First-principles data

[MACE-MPA-0 (machine-learned potential)] Sc3GaN4 in R-3m: V/N = 11.0 Å^3/atom
[SevenNet-l3i5 (machine-learned potential)] GaAlP₂ in No. 115, (001) in-plane biaxial strain of -1%: V/N = 20.6 Å^3/atom
[SevenNet-l3i5 (machine-learned potential)] AgAuNi₄Sn₄ in No. 6, -1.2% [010] uniaxial strain: V/N = 17.4 Å^3/atom
[PET-MAD-S 1.6 (machine-learned potential)] CdZnSnO₄ in No. 74: V/N = 12.8 Å^3/atom
[PET-OMat-S (machine-learned potential)] RuNiAl₃ in No. 107: V/N = 13.3 Å^3/atom
[r2SCAN meta-GGA] Sc₂CH₂ in No. 119: V/N = 17.2 Å^3/atom
[r2SCAN meta-GGA] cubic strontium chloride: V/N = 28.6 Å^3/atom [measured: volume 28.30 Å³/atom (diffraction)]
[GGA-PBE] LiAg₃Rh₂O₆ in No. 12: V/N = 12.7 Å^3/atom